Simulation summary

compound	space group	case	method	remark	result	measured
lithium peroxide	P-6m2	at 4 GPa	DFT-HSE06	-	calculated Eg 3.75 eV	LiO (P63/mmc) at ambient pressure: optical gap = 3.0 eV (powder, 295 K, UV/Vis diffuse reflectance)
Sc2 Se1	I4/mmm	-	DFT-PBEsol	-	average DOS within approximately ±0.2 eV of the Fermi level 0.808 states/eV per atom	-
CaScCu2Sn2	P-3m1	-	DFT-r2SCAN	-	average volume per atom 21.2 Å³ per atom	-
GaAl4N5	Imm2	-	DFT-r2SCAN	-	ρ 3.875 g/cm3; mean nearest-neighbour distance 1.894 Å; unit-cell parameter a 3.109 Å; b-axis length 15.54 Å; unit-cell parameter c 4.393 Å; mean distance between the nitrogen site and the 4 closest atoms 1.903 Å	-
Bi3 S3 Te2	I4/mmm	-	DFT (LDA)	-	average DOS within approximately ±0.4 eV of the Fermi level 0.526 states/eV per atom	-
C40 TaSi2	P6422	-	DFT-r2SCAN	without LO-TO splitting	top zone-centre optical mode 412 1/cm	-
Au1 Cl2 Cs4 H1	P2/m	ε_[010] = +0.5%, uniaxial	DFT-HSE06	-	largest Au–ligand distance in the first coordination shell 3.594 Å; mean strain normal to the load axis -0.159 %	-
AlBP2	R3m	at 6 GPa	mBJ	-	calculated smallest direct gap 2.341 eV	-
B6 Ta2 W1	R-3m	-	DFT-HSE06	-	elastic constant C33 428.7 GPa; elastic constant C44 198.7 GPa; ν_VRH 0.238; vL (polycrystal) 6.831 km/s; transverse acoustic velocity vT in polycrystalline form 4.007 km/s; Debye temperature from elastic constants 636.5 K	-
MgCd3Zn2Se6	P3m1	+2.4% biaxial strain in the (11-20) plane, other dimensions held	DFT-HSE06	without LO-TO splitting	top zone-centre optical mode 288 1/cm	-
Al2 Au2 Y1	I4/mmm	-	DFT-HSE06	-	wavenumber of the lowest-lying optical phonon at the Brillouin zone centre (negative if imaginary) 69.35 1/cm	-
In1 Ni2 Pt2 Sc2 Zn1	P-4m2	-	HISS	-	bulk elastic modulus 147 GPa	-
Co1 K1 O2	P4/nmm	-	r2SCAN-L	not the ground state	formation energy per atom -1.32 eV per atom	-
KMgTeI	P3m1	-	DFT-r2SCAN	-	conduction-band effective mass 0.24 m_e	-
Cd2 O6 Sb1 Y1	R3	at the lattice parameters of Cd2YBiO6	DFT-HSE06	-	calculated Eg 3.17 eV	-
Cl4 Ir4 O1 S3	P3m1	-	r2SCAN+rVV10	-	average volume per atom 18.6 Å³ per atom	-